DFT results

Within MVS, the cesium palladium bromide CsPdBr3 (C2/m) (ε_biax = +4.5% in the (100) plane, all other strains zero) is found to have a calculated direct gap Eg,dir of 1.376 eV.
Within hybrid DFT (HSE06), Be2Cd3SeS4 (Cm) is found to have a calculated direct gap Eg,dir of 2.753 eV.
C3Ge2Si (P3m1) was studied in HISS, where its calculated direct gap Eg,dir equals 4.799 eV.
Within MVS, Mg2Hg2SeTe3 (P3m1) is found to have a calculated direct gap Eg,dir of 1.098 eV.
Within HISS, zinc-blende ZnS (+2% [001] uniaxial strain) is found to have a calculated direct gap Eg,dir of 3.857 eV. As measured, unstrained ZnS (zincblende, F-43m) has a band gap of 3.85 eV (19 K, measured value quoted from literature).
Mo3Se4TeS (Cm) was studied in optB88-vdW (remark: doubtful: the gap is so narrow that the bands may be crossed or inverted), where its calculated direct gap Eg,dir equals 0.314 eV.
antifluorite Mg2Ge was studied in HSEsol, where its calculated direct gap Eg,dir equals 1.752 eV. Experimentally, it has a smallest direct gap of 1.64 eV.
the silver cadmium aluminum sulfide AgCd2AlS4 (I-42m) (lattice parameters set to AgHg2AlS4 values) was studied in hybrid DFT (HSE06), where its calculated direct gap Eg,dir equals 2.493 eV.